{"formula": "SnGeAs4Se8", "case": "sheet", "xc": "HSE06", "remark": "doubtful: the step to a band edge, which was taken from another method's bands, may not hold here", "calculated band-gap energy [eV]": 0.4}
{"formula": "wurtzite CuCl", "sg": "P6_3mc", "case": "biaxially strained by +3% in the (0001) plane", "xc": "PBEsol", "lowest optical-branch frequency at the BZ center (negative for an imaginary mode) [cm-1]": 29.22}
{"formula": "CaMg2Bi2", "sg": "P-3m1", "case": "biaxially strained by +1% in the (0001) plane", "xc": "WC", "remark": "without LO-TO splitting", "ω_max(Γ) [cm-1]": 231}
{"formula": "inverse perovskite Ba3PbO", "sg": "Pm-3m", "xc": "WC", "remark": "doubtful", "modulus of rigidity (Hill average) [GPa]": 26.48, "E_VRH [GPa]": 65.20, "stiffness matrix element C11 [GPa]": 76.62, "stiffness matrix element C12 [GPa]": 22.33, "stiffness matrix element C44 [GPa]": 26.05, "ν_VRH": 0.231}
{"formula": "Pt3TeO6", "sg": "R3", "xc": "PET-OMat-S (machine-learned potential)", "lowest optical-branch frequency at the BZ center (negative for an imaginary mode) [cm-1]": -42.50}
{"formula": "rock-salt CrN", "experiment": "Young's modulus 400 GPa (B1-NaCl); CrN (Fm-3m): C11 540 GPa (film, X-ray diffraction strain analysis of a polycrystalline coating)", "xc": "LDA", "remark": "not the ground state", "density of states within about 0.2 eV of the Fermi energy [states/eV per atom]": 0.874, "average vF [10⁵ m/s]": 3.399, "spin polarisation near the Fermi level [%]": 13.52, "modulus of rigidity (Hill average) [GPa]": 115.7, "E_VRH [GPa]": 312.4, "stiffness matrix element C11 [GPa]": 656.1}
{"formula": "Mo4Se3S5", "sg": "Cm", "case": "(100) biaxial strain, ε∥ = -3.6%, ε⊥ = 0", "xc": "r2SCAN+rVV10", "remark": "doubtful", "effective mass of electrons [mₑ]": 0.47}
{"formula": "rock-salt HgTe", "sg": "Fm-3m", "xc": "WC", "remark": "doubtful: it includes the strain energy of another functional's geometry", "energy per atom referenced to the P3221 structure [meV atom⁻¹]": 26.31}